| crystal | symmetry | system | method | remark | result | experimental value |
|---|---|---|---|---|---|---|
| Cu₃Zr₃SiGe₂ | No. 189 | - | r2SCAN | - | ρab (phonon-limited, 300 K) 253.0 μΩ·cm; ρph(300 K) along c 52.40 μΩ·cm; EPC constant λ 0.630; electron MFP at room temperature 2.374 nm | - |
| FeCr2S4 | C2/m | at 6 GPa | PBEsol | - | lowest zone-centre optic mode frequency (negative when imaginary) 161.8 cm⁻¹ | - |
| YTiIr2 | P4/mmm | - | LDA | - | calculated energy band gap 0.0 eV | - |
| CsK2TlCl4 | P2/m | +1.6% biaxial strain in the (001) plane | MACE-MPA-0 (machine-learned potential) | - | V/N 37 Å³ per atom | - |
| Ta₂Se | No. 129 | +0.8% axial strain in the [100] direction | r2SCAN+D3(BJ) | - | density of states N(E) averaged over approximately EF ± 0.2 eV 0.591 states/eV per atom; E(ε) − E(0) 0.724 meV per atom; stress along the uniaxial loading direction (positive for tension) 1.566 GPa | - |
| Ni₂Fe₄Ti₃Hf₃ | No. 139 | - | LDA | - | calculated energy band gap 0.0 eV | - |
| MnCuZn6 | P4/mmm | -1% biaxial strain in the (001) plane | r2SCAN+rVV10 | doubtful | E(ε) − E(0) 0.423 meV per atom | - |
| CuNi₇ | No. 225 | with the lattice vectors of Ni₇Ag | SCAN | - | net magnetic moment μ 0.6 μ_B/atom | - |
| RuAlCl6 | R-3m | +1% uniaxial strain along [0001] | LDA | not the ground state | largest single-site spin moment (m_max) 0.721 μB | - |
| B19 IrW | - | under biaxial strain of +1.6% in the (001) plane | r2SCAN | - | longest center-to-vertex distance in the W coordination polyhedron 2.811 Å; lattice strain Δd/d0 of the (001) planes -0.976 % | - |
| Al₅PtMoNb | No. 25 | - | HSE06 | - | calculated energy band gap 0.0 eV | - |
| 4H-Ge | P63/mmc | -1.6% uniaxial strain along [11-20] | r2SCAN | - | calculated direct band gap 0.272 eV | - |
| MgBa₅S₆ | No. 12 | - | M06 | - | calculated energy band gap 3.8 eV | - |
| AlNiPtMg | No. 216 | - | LDA | - | lowest zone-centre optic mode frequency (negative when imaginary) 133.3 cm⁻¹ | - |
| wolframite-type MgWO4 | P2/c | +1.12% shear strain between [100] and [010] | HSEsol | - | calculated energy band gap 4.8 eV | unstrained MgWO4 (wolframite, P2/c): band gap 4.06 eV (direct, optical absorption) |
| CoIr₄ | No. 87 | - | AM05 | - | density of states N(E) averaged over approximately EF ± 0.4 eV 1.129 states/eV per atom; electron spin polarization in an energy window around EF -1.82 %; largest single-site spin moment (m_max) 1.103 μB | - |
| In₃NiCu | No. 156 | - | LDA | - | density of states N(E) averaged over approximately EF ± 0.2 eV 0.204 states/eV per atom | - |
| CaBiSbF8 | Cm | - | rVV10 | - | polycrystalline shear wave velocity 1.846 km s⁻¹; θD^el 247.0 K | - |
| CuMo₃ | No. 65 | - | r2SCAN | - | calculated energy band gap 0.0 eV | - |
| FeIr3 | P4/mmm | +3.6% biaxial strain in the (110) plane | LDA+SOC | - | density of states N(E) averaged over approximately EF ± 0.4 eV 1.200 states/eV per atom; largest single-site spin moment (m_max) 2.198 μB; magnitude of the largest atomic orbital magnetic moment 0.118 μB | - |
| Au₂Pd₃Ca | No. 191 | - | PET-OMat-S (machine-learned potential) | - | V/N 19 Å³ per atom | - |
| tetragonal YC₂ | - | -2% axial strain in the [110] direction | HSE06 | - | V/N 14 Å³ per atom | unstrained YC2 (I4/mmm): volume 13.95 Å³/atom (diffraction) |
| coloradoite (HgTe) | - | - | r2SCAN+SOC | - | V/N 35 Å³ per atom | volume 33.70 Å³/atom (diffraction) |
| Pt₂NaKRb₂C₄ | No. 8 | - | PBEsol | - | K0 41 GPa | - |